| compound | space group | experiment | functional | modulus of rigidity [GPa] | Young's modulus of elasticity [GPa] |
|---|---|---|---|---|---|
| trigonal Ca<sub>2</sub>Hg<sub>7</sub> | P-3m1 | - | r²SCAN | 6 | 17 |
| monoclinic GeSi<sub>2</sub>S<sub>6</sub> | C2/c | - | r2SCAN+rVV10 | 22 | 53 |
| orthorhombic Co<sub>7</sub>Ni<sub>5</sub> | Pmm2 | - | r²SCAN | 91 | 239 |
| monoclinic PtRu<sub>11</sub>O<sub>48</sub> | C2 | - | r2SCAN+rVV10 | 12 | 28 |
| A15 trivanadium silicide | - | Young's modulus 213 GPa (ultrasonic) | r²SCAN | 87 | 228 |
| orthorhombic LuNiGa<sub>4</sub> | Cmcm | - | r²SCAN | 53 | 135 |
| Ba2Pb(AsO4)2 | R-3m | - | r²SCAN | 36 | 95 |
| CaAl2Si2-type BaCd<sub>2</sub>As<sub>2</sub> | - | - | r²SCAN | 30 | 75 |
| trigonal Tc<sub>2</sub>Fe<sub>7</sub> | P-3m1 | - | r²SCAN | 98 | 254 |
| monoclinic Sr<sub>2</sub>Al<sub>2</sub>SiO<sub>7</sub> | P2<sub>1</sub> | - | r2SCAN+rVV10 | 58 | 147 |
| La2MoN3 | Immm | - | r²SCAN | 80 | 205 |
| orthorhombic Zr<sub>3</sub>Mn<sub>4</sub>Si<sub>4</sub> | Immm | - | r²SCAN | 98 | 234 |
| cubic GdMgCu<sub>4</sub> | F-43m | - | r²SCAN | 48 | 124 |
| tetragonal TaSiAs | P4/nmm | - | r2SCAN+rVV10 | 112 | 278 |
| tetragonal La<sub>2</sub>Sc<sub>2</sub>Ge<sub>2</sub>O | I4/mmm | - | r2SCAN+rVV10 | 56 | 138 |
| ordered Rb0.5Li1.5Se | C2/m | - | r2SCAN+rVV10 | 14 | 36 |